First-principles data

crystal; symmetry; system; functional; result; experiment
KCrVF6; Cmc21; -; r²SCAN+U; formation energy per atom -3.02 eV atom⁻¹; -
cesium niobium sulfide (CsNbS₃); Cmc2₁; -; G0W0@r²SCAN; "lowest direct QP gap from one-shot GW starting from r2SCAN 1.51 eV; difference between the direct and fundamental band gaps (G0W0 from r2SCAN) 0.00 eV"; -
barium tin tungsten oxide (BaSnWO₆); P312; -; PBE0; formation energy per atom -2.26 eV atom⁻¹; -
Ca(OH)₂·H₂O; Cm; -; r²SCAN+rVV10; formation energy per atom -1.66 eV atom⁻¹; -
calcium magnesium phosphide (Ca₂MgP₂); Cmc2₁; -; r²SCAN; formation energy per atom -1.25 eV atom⁻¹; -
NdIrAl4Si2; P4/mmm; no spin; PBE; "mass density 5.69 g/cm^3; DOS at the Fermi level 0.27 per eV per atom"; -
BAsO4; I-42m; -; r²SCAN+rVV10; atomic volume 9.9 Å3/atom; BAsO4 (P3121): volume 10.25 Å³/atom (diffraction)
barium europium molybdenum oxide (Ba₂EuMoO₆); Fm3̄m; -; r²SCAN; "mass density 6.65 g/cm^3; decomposition energy ΔE_d (compound minus competing phases) 7 meV atom⁻¹; cohesive energy of the solid 5.81 eV atom⁻¹"; -
ZnTiS2Cl2; P-3m1; -; HSEsol; formation energy per atom -1.38 eV atom⁻¹; -
YbCuBi intermetallic; P6₃mc; -; r²SCAN; atomic volume 23.1 Å3/atom; -
lutetium hafnium tantalum oxide (LuHf₂TaO₈); P1; -; HSE06; computed E_gap 5.04 eV; -
monoclinic chromium(II) sulfide; -; -; HSE06; computed E_g^dir 1.71 eV; -